1. TiNbC2 [P4/mmm]: DFT-PBE V/N 10.8 A^3/atom
2. Pt3NiTi2Si2 [Pm]: DFT-PBEsol V/N 14.4 A^3/atom
3. YIn2GaN4 [No. 25]: DFT-PBE V/N 12.8 A^3/atom
4. Sr2AlTaO6 (strontium aluminum tantalate) [No. 123], pressure: 6 GPa: MACE-MPA-0 (machine-learned potential) V/N 12.0 A^3/atom
5. SrPbTi2O6 [No. 25], pressure: 4 GPa: DFT-PBE V/N 12.3 A^3/atom
6. Ga6N5P [No. 156]: PET-OMat-S (machine-learned potential) V/N 13.0 A^3/atom
7. BaPbRu2O6 [Imm2]: DFT-PBE V/N 13.0 A^3/atom
8. BaTaNO2 [No. 123]: SevenNet-l3i5 (machine-learned potential) V/N 14.2 A^3/atom
9. BaW6O18 [No. 183], +1.5% equibiaxial strain in (0001): PET-MAD-S 1.6 (machine-learned potential) V/N 14.8 A^3/atom
10. SnGe8Si [Cm]: PET-OMat-S (machine-learned potential) V/N 24.6 A^3/atom
11. Ge2Si3 [No. 44]: PET-OMAD-S (machine-learned potential) V/N 21.0 A^3/atom
12. GeSi5N8 [No. 6], -1% [010] uniaxial strain: PET-OMAD-S (machine-learned potential) V/N 10.7 A^3/atom
13. PdSe (palladium(II) selenide) [No. 225]: DFT-PBEsol V/N 17.6 A^3/atom [expt.: PdSe (P42/mbc): volume = 19.50 Å³/atom (153 K, diffraction)]
14. WMo4 [No. 69], +1% equibiaxial strain in (001): DFT-PBE V/N 16.1 A^3/atom
15. Lu2Si2O7 [C2/m]: DFT-r2SCAN V/N 12.5 A^3/atom [expt.: volume = 12.51 Å³/atom (293 K, diffraction)]
16. β-ferrous sulfate, +3% [001] uniaxial strain: DFT-PBEsol V/N 11.8 A^3/atom [expt.: unstrained FeSO4 (Pnma): volume = 11.81 Å³/atom (293 K, diffraction)]